DFT results

Within DD-RSH-CAM with spin-orbit coupling, Bi2ZnB2O7 (space group Pba2, #32) (geometry optimized with r2SCAN) is found to have a computed band gap of 4.4 eV. In the lab, Bi2ZnB2O7 (phase not stated) shows a band gap of 3.03 eV.
B2 ZrRu (space group Pm-3m, #221) was studied in r2SCAN+D4, where its lattice constant a equals 3.254 Å. Experimentally, it has a = 3.25 Å (diffraction).
Within DFT-PBE, C54 TiSi2 (space group Fddd, #70) is found to have a volume of 14 Å³/atom. When TiSi2 (Fddd) is measured, the volume is 14.14 Å³/atom (diffraction).
Within HSE06+D3, ZrSnS3 (space group Pnma, #62) is found to have a lattice constant a of 9.026 Å, a lattice constant b of 3.688 Å and a lattice constant c of 13.545 Å. In experiments on it, a = 9.188, b = 3.717, c = 13.839 Å (diffraction, on the paper's own axes).
FePS3 (space group C2/m, #12) was studied in DFT (r2SCAN), where its cohesive energy equals 3.79 eV per atom.
Within r2SCAN+rVV10, spinel ZnCr2S4 (space group Fd-3m, #227) (remark: the highest polar mode's) is found to have a TO phonon at Γ of 376 cm⁻¹.
Within HSEsol, zinc-blende GaP (space group F-43m) is found to have a highest phonon at Γ with LO-TO splitting of 408 cm⁻¹ and a LO phonon at Γ of 408 cm⁻¹. When GaP (F-43m) is measured, the zone-centre LO phonon is 403 cm⁻¹ (approximate, 430 nm particles with bulk-like spectrum, Raman scattering).
Within HSE06, Reuss's bound, as under hydrostatic pressure, hexagonal close-packed Zn is found to have a bulk modulus of 58 GPa. Experiment gives it a bulk modulus of 59.8 GPa (300 K).